| Crystal | Symmetry | Case | Method | Remark | Magnetic moment per atom [Bohr magnetons per atom] | experiment |
|---|---|---|---|---|---|---|
| Y2MoWO8 | C2 | - | r2SCAN | - | 0.17 | - |
| Cs3CuF6 | P-1 | - | HISS | - | 0.20 | - |
| HfNi3Zn4 | I4/mmm | on the lattice of HfTi3Zn4 | r2SCAN | - | 0.23 | - |
| TiFeCoSi | F-43m | -0.75% (001) biaxial strain | LDA | doubtful: the smearing may have much effect on the result | 0.22 | unstrained TiFeCoSi (F-43m): saturation moment per atom = 0.3108 μB (magnetometry) |
| CaMgFe4O6 | C2/m | - | r2SCAN | - | 1.33 | - |
| ZrIrCoAl | F-43m | +2.4% biaxial strain in the (001) plane, other dimensions held | vdW-DF-cx | - | 0.26 | - |
| Fe3Ga | Immm | uniaxial strain ε = +1% along [010] | TM | - | 1.78 | - |
| ZrCo2P2 | I4/mmm | - | r2SCAN+rVV10 | - | 0.26 | - |
| MnCo2Zn4 | R-3m | on the lattice of MnCo2Al4 | PBEsol | - | 0.61 | - |
| Fe5Co | Cmmm | - | v2-sregTM | - | 2.39 | - |
| FeNi2Se4 | C2/m | - | optB86b-vdW | - | 0.29 | - |
| Ti3Cu | Fm-3m | on the lattice of Ti3Ir | HSE12s | doubtful: the cells may be in different spin or electronic states, so their differences needn't come from the stated change | 1.26 | - |